Simulation summary

With DFT-r2SCAN, we obtain for HfO4Sn [Cmmm] (using the SnGeO4 cell parameters) a calculated direct band gap of 4.026 eV. Calculations on O2Si [P6222] with DFT-r2SCAN (remark: doubtful: it includes the strain energy of another functional's geometry) yield a formation energy per atom of -3.05 eV/atom. In experiments on O2Si (phase not stated), the formation enthalpy is -911 kJ/mol (298 K, crystalline). Calculations on LaNaNi4Si2 [P-6m2] with DFT (LDA) (remark: doubtful: it includes the strain energy of another functional's geometry) yield a formation energy per atom of -0.43 eV/atom. With DFT-r2SCAN, we obtain for O3PbSn [Pm-3m] (using the PbTiO3 cell parameters) a directionally averaged hole effective mass (harmonic mean) of 0.663 m₀. Calculations on NWZr [Cm] (using the TiWN cell parameters) with DFT-r2SCAN yield a mean nearest-neighbour distance of 2.052 Å and a ⟨dNN⟩ (Zr site, 3-fold coordination) of 2.123 Å. With DFT-PBE, we obtain for AuCl4Cs2 [I4/mmm] a density of electronic states g(E) within roughly 0.2 eV on either side of the Fermi level of 0.373 states/eV per atom. Calculations on an atomically thin sheet of HfSe4Sn with PET-MAD-S 1.6 (machine-learned potential) (remark: without LO-TO splitting) yield a top zone-centre optical mode of 243 cm^-1. Calculations on Au [Fm-3m] with DFT-PBE yield a mean atomic volume of 18.3 Å³/atom. In experiments on it, the volume is 16.96 Å³/atom (diffraction). Calculations on Al2HfO6Sr [Imm2] with DFT-PBEsol yield a mean atomic volume of 10.3 Å³/atom. Calculations on C5Ta3Ti2 [C2/m] with PET-MAD-S 1.6 (machine-learned potential) yield a mean atomic volume of 10.7 Å³/atom. With DFT-PBEsol, we obtain for PS4Sc [I-4] a formation energy per atom of -0.96 eV/atom. Calculations on tetragonal PbTiO3 [P4mm] (at 7.5 GPa) with DFT-PBEsol yield a volume change of -6.746 %.